Computed values

## TiIn<sub>2</sub> (Cmmm, #65)
MACE-MPA-0 (machine-learned potential) results
ΔE<sub>f</sub>: -0.07 eV per atom

## Ti<sub>5</sub>Al<sub>3</sub> (Fmmm, #69)
DFT-PBEsol results
ΔE<sub>f</sub>: -0.30 eV per atom

## PdAg<sub>5</sub>Sn<sub>2</sub> (P3m1, #156)
PET-OMAD-S (machine-learned potential) results
ΔE<sub>f</sub>: 0.02 eV per atom

## Pd<sub>5</sub>Sn (R32, #155)
rev-vdW-DF2 results
ΔE<sub>f</sub>: -0.24 eV per atom

## Ti<sub>5</sub>Mo (Cmmm, #65)
hybrid DFT (HSE06) results
ΔE<sub>f</sub>: -0.01 eV per atom

## Zr<sub>3</sub>Ti<sub>3</sub>Ge<sub>2</sub>Si (P-62m, #189)
DFT (r2SCAN) results
ΔE<sub>f</sub>: -0.86 eV per atom

## Ga3Al2N3As2 (Cm)
PET-OMat-S (machine-learned potential) results
ΔE<sub>f</sub>: -0.42 eV per atom

## CaAu2Al (P63/mmc)
DFT (r2SCAN) results
ΔE<sub>f</sub>: -0.71 eV per atom

## ordered AlP<sub>0.5</sub>As<sub>0.5</sub> (I-42d, #122)
DFT (LDA) results
remark: doubtful: it includes the strain energy of another functional's geometry
ΔE<sub>f</sub>: -0.53 eV per atom

## FeCo<sub>3</sub>Ni<sub>12</sub> (P4/mmm, #123)
optPBE-vdW results
remark: doubtful: it includes the strain energy of another functional's geometry
ΔE<sub>f</sub>: 0.00 eV per atom

## Sc<sub>2</sub>NiIn (P4/mmm, #123)
DFT-PBEsol results
ΔE<sub>f</sub>: -0.51 eV per atom

## Co<sub>6</sub>BSnPb (F-43m, #216)
DFT-PBEsol results
ΔE<sub>f</sub>: 0.03 eV per atom

## La<sub>2</sub>O<sub>3</sub> (R-3c, #167)
hybrid DFT (HSE06) results
ΔE<sub>f</sub>: -3.48 eV per atom
expt.: La2O3 (A-type hexagonal, P-3m1): formation enthalpy -1793.7 kJ/mol

## RuPS (P2<sub>1</sub>/c, #14)
BLYP results
remark: doubtful: it includes the strain energy of another functional's geometry
ΔE<sub>f</sub>: -0.40 eV per atom

## Pd<sub>2</sub>Au<sub>8</sub>Ag (C2/m, #12)
r²SCAN+SOC results
remark: doubtful: it includes the strain energy of another functional's geometry
ΔE<sub>f</sub>: -0.09 eV per atom

## ordered In<sub>0.5</sub>Ga<sub>0.5</sub>S (P2<sub>1</sub>/m, #11)
r²SCAN+rVV10 results
ΔE<sub>f</sub>: -0.65 eV per atom

## Sn<sub>2</sub>GeTe<sub>2</sub>Se<sub>2</sub> (C2/m, #12)
PET-OMAD-S (machine-learned potential) results
ΔE<sub>f</sub>: -0.22 eV per atom

## LaPdGe<sub>2</sub>Si (I4mm, #107)
r²SCAN+D3(BJ)-ATM results
ΔE<sub>f</sub>: -0.74 eV per atom

## Ga<sub>2</sub>Mg<sub>3</sub>Bi<sub>3</sub> (Fmmm, #69)
BEEF-vdW results
ΔE<sub>f</sub>: -0.01 eV per atom

## SnGe<sub>2</sub>Si<sub>4</sub>C<sub>3</sub> (Cm, #8)
hybrid DFT (HSE06) results
remark: doubtful: it includes the strain energy of another functional's geometry
ΔE<sub>f</sub>: 0.32 eV per atom

## SrCaIrPtSn4 (Amm2)
BLYP results
ΔE<sub>f</sub>: -0.58 eV per atom

## In<sub>2</sub>TaNbO<sub>8</sub> (P2, #3)
DFT (LDA) results
remark: doubtful: it includes the strain energy of another functional's geometry
ΔE<sub>f</sub>: -2.66 eV per atom

## K<sub>3</sub>InBr<sub>4</sub> (I4/mmm, #139)
DFT (r2SCAN) results
ΔE<sub>f</sub>: -1.76 eV per atom

## PuZn<sub>2</sub> (Fd-3m, #227)
SevenNet-0 (machine-learned potential) results
ΔE<sub>f</sub>: -0.23 eV per atom

## SnBi2As2S7 (Cm)
DFT (LDA) results
remark: doubtful: it includes the strain energy of another functional's geometry
ΔE<sub>f</sub>: -0.35 eV per atom

## Y<sub>3</sub>Au<sub>5</sub> (P-62m, #189)
N12 results
remark: doubtful: it includes the strain energy of another functional's geometry
ΔE<sub>f</sub>: -0.69 eV per atom

## TaTi<sub>3</sub>V<sub>4</sub>Si<sub>4</sub> (I4mm, #107)
DFT-PBEsol results
ΔE<sub>f</sub>: -0.70 eV per atom

## Ba<sub>3</sub>Hf<sub>3</sub>As<sub>5</sub>P (Cm, #8)
DFT (LDA) results
remark: doubtful: it includes the strain energy of another functional's geometry
ΔE<sub>f</sub>: -1.08 eV per atom

## Fr<sub>4</sub>Mg<sub>2</sub>Se<sub>3</sub>S (Cm, #8)
hybrid DFT (HSE06) results
ΔE<sub>f</sub>: -1.32 eV per atom

## TaPd3 (P63/mmc)
DFT (r2SCAN) results
ΔE<sub>f</sub>: -0.45 eV per atom
expt.: TaPd3 (I4/mmm): formation enthalpy -144.4 kJ/mol (direct synthesis calorimetry at 1473 K)

## Hf<sub>3</sub>Zr<sub>3</sub>Ir<sub>4</sub>Cu<sub>2</sub> (C2/m, #12)
SevenNet-0 (machine-learned potential) results
remark: doubtful: it relaxed to a cell whose proportions differ from the given one's by over 8%
ΔE<sub>f</sub>: -0.62 eV per atom

## YPt<sub>2</sub>Al (R-3m, #166)
SevenNet-l3i5 (machine-learned potential) results
ΔE<sub>f</sub>: -1.15 eV per atom